Calculated properties

Formula	Space group	Case	Functional	Remark	Result	lab value
Ca2 Cl2 S1	P-3m1	-	HSE06+BSE	-	E_b (lowest direct exciton) 0.848 eV; lowest optically allowed excitonic transition energy 4.493 eV; n(589 nm) with excitonic effects 1.993	-
Sr3Ga3Si2SbO14	P321	Pb substituting for Ga, 1 in 6	r2SCAN+rVV10	-	substitutional energy 4.45 eV	-
Heusler Rh2CuSn	Fm-3m	platinum-on-rhodium substitution (Pt_Rh), 1 of 16 replaced	r2SCAN	-	substitutional energy -0.06 eV	-
As1 In4 P2 Sb1	I-4	carbon-on-arsenic substitution (C_As), 1 of 5 replaced	r2SCAN	-	length of lattice vector a 6.060 Å; cell length c 12.10 Å; mean distance between the dopant and its 4 nearest neighbours 2.235 Å; atomic volume change ΔΩ/Ω_0 -2.712 %	-
Ge1 Pt1 Rh1 (110) surface	F-43m	6.1 Å slab	MS-PBEl	doubtful: it includes the strain energy of another functional's geometry	γ_surf 1.72 J m-2	-
SnPtS2Se2	-	sheet	HISS+SOC	doubtful: the step to a band edge, which was taken from another method's bands, may not hold here	electron affinity (EA) 4.48 eV	-
NbSeSI2	P-1	sheet, 2 layers	rVV10	-	harmonic mean of the directional hole effective masses 1.511 m_0	-
niobium(II) sulfide	P-3m1	lead-on-niobium substitution (Pb_Nb), 1 of 18 replaced	rMS-RPBEl	-	DOS near E_F (about ±0.4 eV) 0.565 states/eV per atom	-
L12 Pt3Sn	Pm-3m	Ru substituting for Sn, 1 in 8	r2SCAN	-	DOS near E_F (about ±0.4 eV) 0.461 states/eV per atom; DOS spin polarization near E_F -13.90 %; maximum spin magnetic moment on a single atom 2.793 Bohr magnetons	-
Hf1 S6 Se2 Sn3	C2/m	neutral sulfur-on-selenium antisite defect (S_Se), 24-atom simulation cell, with respect to the elemental phases	r2SCAN	-	E_form -0.24 eV	-
Sc1 Y2 Zn1	P4mm	calcium-on-yttrium substitution (Ca_Y) (next to 1 Sc, 8 Y and 4 Zn), 1 of 16 replaced	PBEsol	-	DOS near E_F (about ±0.4 eV) 1.244 states/eV per atom	-
Ge1 Na1 Sb1	P6_3mc	-	r2SCAN	doubtful: the gap is so narrow that the bands may be inverted	harmonic mean of the directional hole effective masses 0.289 m_0	-
Ga3 Pu2 Zn1	R-3m	-	PET-OMat-S (machine-learned potential)	-	formation enthalpy -0.43 eV/atom	-
Al1 Sn1 V6	Pm-3	silicon-on-aluminum substitution (Si_Al), 1 of 4 replaced	PBEsol+DMFT	-	largest local d moment surviving at long times in the paramagnet 0.445 Bohr magnetons; max. instantaneous d moment 1.950 Bohr magnetons	-
Cr3 K1 O8	P-1	neutral vacant chromium site (Va_Cr) (4-fold site), 36-atom host supercell	EV93	-	net spin magnetization integrated over the cell 4.996 Bohr magnetons; maximum spin magnetic moment on a single atom 2.664 Bohr magnetons	-
KCd2Zn2As3	R-3m	(11-20) surface, 4.2 Å film	HSE06	-	ionization potential 4.41 eV	-
cadmium monoxide	I4/m	neutral vacant oxygen site (Va_O), 24-atom host supercell	PBEsol	-	calculated largest eigenvalue gap in the neighborhood of the Fermi level 1.122 eV; calculated energy gap between occupied and unoccupied states 1.122 eV	undoped CdO (Fm-3m): optical gap 2.3 eV
fluorite-type PtAl2	Fm-3m	(311) surface, 7.1 Å film	HSE06	doubtful: it includes the strain energy of another functional's geometry	γ_surf 1.82 J m-2	-
vanadium aluminium carbide MAX phase	P6_3/mmc	-	PBEsol	-	length of lattice vector a 2.878 Å; cell length c 13.02 Å	a = 2.918 Å (powder, X-ray diffraction)
Hf1 S5 Se3 Sn3	Pm	-	r2SCAN+rVV10+SOC	-	mean atomic volume 24.3 Å³ per atom	-
Fe1 La2 O6 Pd1 (11-20) surface	R-3	5.6 Å slab	HSE06	not the ground state	calculated band gap E_g 1.13 eV	-
Br1 K3 O1 (101) surface	P4/mbm	10.6 Å slab	r2SCAN	-	calculated band gap E_g 0.83 eV	-
ramsdellite titanium(IV) oxide (100) surface	-	4.7 Å slab	MACE-MPA-0 (machine-learned potential)	-	γ_surf 0.34 J m-2	TiO2 (rutile, P42/mnm): mean surface energy 2.2 J/m² (anhydrous surface)
C6 Si3 Ta2 Ti1	P3m1	neutral vacant silicon site (Va_Si) (site 1 of 3), 36-atom host supercell	r2SCAN	-	mean radial displacement of the defect's first coordination shell (positive outward) 0.375 Å; greatest distance moved by any host atom 0.439 Å	-